First-principles data

According to optB88-vdW//rev-vdW-DF2, the (111) face of nickel monoaluminide in Pm3̄m (outer planes as cut: Al/Ni/Al/Ni at depths of 0.0/0.8/1.7/2.5 Å) (remark: not checked against measurements) has a WF of 4.5 eV. Measurements on NiAl (CsCl structure (B2), Pm-3m) find a work function of 4.81 eV ((110) face, photoemission low-energy cutoff).
According to PBEsol, W(211) has a WF of 4.3 eV.
At the RPBE level, a pseudomorphic monolayer of Ir on Ru(0001) (remark: the added element's arrangement is assumed) shows a WF of 5.2 eV.
At the LDA on rescaled PBEsol geometries level, the (110) face of ruthenium aluminide in Pm3̄m (unreconstructed surface) (remark: not checked against measurements) shows a WF of 5.0 eV.
According to r²SCAN+rVV10//rev-vdW-DF2, the (130) face of zirconium disilicide in Cmcm (outer planes as cut: Si/Zr/Si/Si at depths of 0.0/0.1/0.3/1.7 Å, axes: 3.7 × 14.8 × 3.7 Å) (remark: not checked against measurements) has a WF of 3.8 eV. As measured, ZrSi2 (Cmcm) has a work function of 4.1 eV.
At the RPBE//rev-vdW-DF2 level, the (103) face of tantalum trialuminide in I4/mmm (outer planes as cut: Al/Al/Ta/Al at depths of 0.0/0.6/1.1/1.7 Å, axes: 3.8 × 3.8 × 8.6 Å) (remark: not checked against measurements) shows a WF of 4.3 eV. When Al3Ta (phase not stated) is measured, the work function is 3 eV (1500 K, approximate).
At the PBEsol level, In-substituted Cu(111) with 25% In in the first atomic layer (remark: the added element's arrangement is assumed) shows a WF of 4.4 eV.
At the RPBE//rev-vdW-DF2 level, the (02-21) surface of Ni2Al3 in P-3m1 (outer planes as cut: Ni/Ni/Al/Al2 at depths of 0.0/0.1/0.8/0.9 Å, axes: 4.0 × 4.0 × 4.9 Å) (remark: not checked against measurements) shows a WF of 4.2 eV.
At the r²SCAN+rVV10//rev-vdW-DF2 level, the (110) face of cobalt monosilicide in P2₁3 (outer planes as cut: Co/CoSi/Si/Si at depths of 0.0/0.7/1.2/1.6 Å) (remark: not checked against measurements) shows a WF of 4.5 eV. When CoSi (P213) is measured, the work function is 4.87 eV (polycrystal).
According to r²SCAN+rVV10//rev-vdW-DF2, the (110) surface of PdAl in P213 (outer planes as cut: Al/Al/AlPd/Pd at depths of 0.0/0.4/1.1/1.8 Å) (remark: not checked against measurements) has a WF of 4.2 eV.
At the r²SCAN+rVV10//rev-vdW-DF2 level, the (11-21) surface of VSi2 in P6222 (outer planes as cut: VSi2/Si/VSi/VSi2 at depths of 0.0/0.3/0.4/1.8 Å) (remark: not checked against measurements) shows a WF of 4.5 eV. As measured, VSi2 (P6222) has a work function of 3.2 eV (298 K).
At the r²SCAN level, the (01-12) surface of Be in P63/mmc (15.8 Å slab, relaxed in the 1×1 cell, cut between atomic planes 0.44 Å apart) shows a WF of 4.9 eV. Experiment gives Be (hcp, P63/mmc) a work function of 4.98 eV.